{"formula": "triclinic Al11Mn4", "case": "+3.6% biaxial strain in the (100) plane", "xc": "LDA", "remark": "doubtful", "net spin moment [Bohr magnetons per atom]": 0.19}
{"formula": "OsNbLi2O6", "sg": "R-3", "xc": "PBE", "net spin moment [Bohr magnetons per atom]": 0.20}
{"formula": "L12 Ni3Pd", "sg": "Pm-3m", "case": "spins ferromagnetic", "xc": "PBEsol", "net spin moment [Bohr magnetons per atom]": 0.62, "measured": "Ni0.75Pd0.25 (alloy, Fm-3m): saturation moment per atom = 0.59 μB"}
{"formula": "MnFe2Ni3", "sg": "P4/mmm", "case": "+1% biaxial strain in the (001) plane, other dimensions held", "xc": "rSCAN", "net spin moment [Bohr magnetons per atom]": 1.83}
{"formula": "Ni3PtCo3W", "sg": "P-4m2", "xc": "r2SCAN", "net spin moment [Bohr magnetons per atom]": 0.51}
{"formula": "BaEu3O4", "sg": "Pm-3m", "xc": "PBE", "net spin moment [Bohr magnetons per atom]": 2.62}
{"formula": "NiCo5Fe4", "sg": "P4/mmm", "xc": "r2SCAN", "net spin moment [Bohr magnetons per atom]": 2.12}
{"formula": "Pd3MnRb4F12", "sg": "Cmmm", "xc": "PBE+U", "net spin moment [Bohr magnetons per atom]": 0.25}
{"formula": "MnS", "sg": "I-4m2", "case": "+2% biaxial strain in the (001) plane, other dimensions held", "xc": "PBEsol", "net spin moment [Bohr magnetons per atom]": 0.00}
{"formula": "CrMgK2F6", "sg": "I4/mmm", "case": "at 2.5 GPa", "xc": "r2SCAN", "net spin moment [Bohr magnetons per atom]": 0.40}
{"formula": "Mo4AlS8", "sg": "F-43m", "xc": "rSCAN", "net spin moment [Bohr magnetons per atom]": 0.07}
{"formula": "Sc3GdO6", "sg": "Cm", "xc": "PBE", "net spin moment [Bohr magnetons per atom]": 0.70}